First-principles data

PBEsol+U predicts that a rutile MnF2(001) slab (No. 136) (6.6 Å film) (remark: not the ground state) has an electron affinity of 2.76 eV.

DFT-r2SCAN gives LiNbO3-type LiTaO3 (remark: doubtful: it includes the strain energy of another functional's geometry) a formation energy of -2.98 eV per atom. In the lab, it shows a formation enthalpy of -1416 kJ/mol (rhombohedral, powder, 298 K, oxide melt solution calorimetry with thermochemical cycle).

BLYP predicts that a KCu3S2(100) slab (No. 12) (19.8 Å film) has a theoretical smallest direct gap of 0.641 eV. Measurements on bulk KCu3S2 (C2/m) find a band gap of 1.46 eV (powder, UV-vis absorption).

DFT-PBEsol predicts that a EuZn3(110) slab (No. 225) (7.0 Å film) has a work function of 3.42 eV.

DFT (LDA) gives a slab model of the (110) surface of Au2Al (about 9 Å thick, with Hf for the outermost Al) a work function of 4.93 eV.

DFT-PBEsol predicts that a neutral Co vacancy (VCo) in B20 CoSi (32-atom cell, Si-rich) has a formation energy of 0.22 eV.

DFT-r2SCAN predicts that a Zr-for-Ti substitution (ZrTi) in TiWCN (No. 156) (11.1% Zr) (remark: doubtful) has a net spin moment of the cell of 5.122 μB.

PBE+D3(BJ) predicts that a two-dimensional (2D) nanosheet of InGaSeTe (No. 156) (1 layer) has a cleavage energy of 0.31 J/m².

HSE03 gives a Br-for-S substitution (BrS) in Ga4TeSe2S (No. 156) (1 in 4) a theoretical gap between filled and empty levels of 0.000 eV.

MACE-MPA-0 (machine-learned potential) gives a ZnS2(001) slab (No. 205) (6.0 Å film) a surface energy of 0.18 J/m².

DFT (LDA) predicts that GaN (remark: doubtful: it includes the strain energy of another functional's geometry) has a formation energy of -0.95 eV per atom. Measurements on it find a formation enthalpy of -160 kJ/mol.

DFT-PBE gives the (10-10) surface of C14 ZrAl2 (P63/mmc) (13.7 Å film) a density of states within about 0.2 eV of the Fermi level of 0.514 states/eV per atom.

DFT-PBEsol predicts that a neutral Hf vacancy in a sheet of HfSe2 (36-atom cell, Hf-rich) has a formation energy of 7.26 eV.

DFT-PBE gives CdMnTe2 (P-3m1) (remark: not the ground state) a net magnetic moment of 1.22 μB per atom.

r2SCAN+rVV10 gives IrRhAl2 (P4/mmm) (remark: doubtful: it includes the strain energy of another functional's geometry) a formation energy of -1.11 eV per atom.

DFT-r2SCAN predicts that ordered In0.5Ga0.5N (No. 8) has a mean electron effective mass of 0.10 electron masses.